a-Si₀.₉Dy₀.₁O₁.₉₅ on a 4H-SiC substrate by r2SCAN with hybrid band edges (remark: a learned potential made the glass; 4f levels left out) => hole barrier 3.27 eV
SrMg(110) (Pm-3m) on SrTl(110) (Pm-3m) by r2SCAN+rVV10 => work of separation 1.22 J/m², shortest distance across 3.42 Å, contact potential -0.211 eV
Ba₄Sb₂O(001) (I4/mmm) on BaTe₃(001) (P-42₁m) by r2SCAN+rVV10 => work of separation 0.692 J/m², shortest distance across 2.86 Å, interface dipole -1.21 eV
YPt₃(100) (Pm-3m) contact to SrH₂(011) (Pnma) by r2SCAN+rVV10 with HSE06 band edges (remark: this method failed a lab check: a barrier's change between two metals on one substrate) => electron barrier 1.05 eV, hole barrier 3.16 eV
HfSi on InAs(001) by r2SCAN => interface energy 0.648 J/m²
CdSe(11-20) (P6₃mc) on a MgCN₂(11-20) (R-3m) substrate by r2SCAN+rVV10 with HSE06 band edges => valence offset (film less substrate) 0.547 eV, conduction offset (film less substrate) -3.02 eV
ZrCoBi(110) (F-43m) on CuGaSe₂(110) (I-42d) by r2SCAN+rVV10 => work of separation 1.41 J/m², shortest distance across 2.23 Å, interface dipole -0.919 eV
Fm-3m PbF2(111) on F-43m BeS(111)B, fit 2 by r2SCAN+rVV10 => work of separation 1.22 J/m², shortest distance across 1.56 Å, interface dipole -1.21 eV
Pnma LaGaO3(100) on F-43m GaAs(110) by r2SCAN+rVV10 => work of separation 1.46 J/m², shortest distance across 1.96 Å, interface dipole -1.77 eV
TiSi₂(001) (Fddd) on BeO₂H₂(101) (P2₁2₁2₁) by r2SCAN+rVV10 (remark: this method failed a lab check: work of separation) => work of separation 0.799 J/m²
MgF₂(110) (P4₂/mnm) on Ca₂GeO₄(101) (Pnma), coincidence cell 2 by r2SCAN+rVV10 => work of separation 0.941 J/m², shortest distance across 1.94 Å, interface dipole 1.54 eV
Zr(0001) (P6₃/mmc) on BN(110) (F-43m) by r2SCAN+rVV10 => shortest distance across 2.16 Å, interface dipole -0.859 eV
Ru(10-10) (P6₃/mmc) on MgSe(100) (Fm-3m) by r2SCAN+rVV10 => shortest distance across 2.62 Å, interface dipole 1.79 eV
F-43m BAs(111)B on R-3m KTbS2(0001), fit 2 by r2SCAN+rVV10 => work of separation 0.415 J/m², shortest distance across 3.30 Å, interface dipole 3.51 eV
Zr₂InN(0001) (P6₃/mmc) on Cu(111) (Fm-3m) by r2SCAN+rVV10 => work of separation 4.08 J/m², shortest distance across 2.56 Å, contact potential -0.325 eV
Ti₃AlN(100) (Pm-3m) on YPO₄(110) (I4₁/amd), coincidence cell 2 by r2SCAN+rVV10 => shortest distance across 2.10 Å, interface dipole 0.270 eV
Ag(111) coating on KBr(110) by r2SCAN+rVV10 with HSE06 band edges => electron barrier 2.33 eV [lab value: Ag on KBr: Schottky barrier for electrons 4.3 eV (single crystal, evaporated Ag on cleaved face, Fowler plot, internal photoemission)]
CuScO₂(11-20) (P6₃/mmc) on Si(100) (Fd-3m), coincidence cell 3 by r2SCAN+rVV10 => work of separation 1.88 J/m², shortest distance across 1.69 Å, interface dipole -2.05 eV
CeO₂(111) (Fm-3m) on a Si(111) (Fd-3m) substrate by r2SCAN+rVV10 with HSE06 band edges => valence offset (film less substrate) -1.81 eV, conduction offset (film less substrate) 0.555 eV
BaBr₂(100) (Pnma) on SnO₂(100) (P4₂/mnm) by r2SCAN+rVV10 => work of separation 0.775 J/m², shortest distance across 2.68 Å, interface dipole -0.0461 eV
Immm Rb2PtS2(001) on I-42d CuAlS2(110) by r2SCAN+rVV10 => work of separation 0.327 J/m², shortest distance across 3.25 Å, interface dipole -2.18 eV
Au(100) (Fm-3m) on SrH₂(011) (Pnma), coincidence cell 3 by r2SCAN+rVV10 (remark: this method failed a lab check: work of separation) => work of separation 1.56 J/m²
Fm-3m Ba2MgWO6(111) on Cm AlGa3N4(010) [wurtzite (11-20)] by r2SCAN+rVV10 with HSE06 band edges => valence offset (film less substrate) -1.11 eV, conduction offset (film less substrate) -0.549 eV
amorphous Si0.9Zr0.1O2 on 4H-SiC by r2SCAN with hybrid band edges (remark: a learned potential made the glass; this method failed a lab check: barrier for electrons) => electron barrier 2.70 eV
rock-salt scandium mononitride (No. 225) by r2SCAN => volume 11 Å³/atom [lab value: volume 11.46 Å³/atom (diffraction)]
monolayer SnO stacked on monolayer PdS₂ by r2SCAN+rVV10 => binding energy 13.2 meV/Å², spacing 3.52 Å, interface dipole -0.0860 eV
Ag₂ZnSnS₄(001) (I-42m) on a CaMoO₄(001) (I4₁/a) substrate by r2SCAN+rVV10 with HSE06 band edges => valence offset (film less substrate) 3.54 eV, conduction offset (film less substrate) 0.0466 eV
Ti₂AlN(0001) (P6₃/mmc) on ZnSiAs₂(110) (I-42d), coincidence cell 2 by r2SCAN+rVV10 (remark: this method failed a lab check: work of separation) => work of separation 3.23 J/m²
NbN(100) (Fm-3m) contact to BaZnOS(010) (Cmcm) by r2SCAN+rVV10 with HSE06 band edges (remark: this method failed a lab check: a barrier's change between two metals on one substrate) => electron barrier 0.342 eV, hole barrier 3.04 eV
P42/mnm IrO2(100) on F-43m AlAs(110) by r2SCAN+rVV10 (remark: this method failed a lab check: work of separation) => work of separation 2.74 J/m²
PtRe deposited on a-Al₂O₃ by r2SCAN (remark: a learned potential made the glass) => work function of the parted electrode 4.87 eV, unrelaxed work of separation 1.56 J/m²
Ta(110) (Im-3m) on LaOS(110) (Cmce) by r2SCAN+rVV10 => shortest distance across 1.99 Å, interface dipole 2.82 eV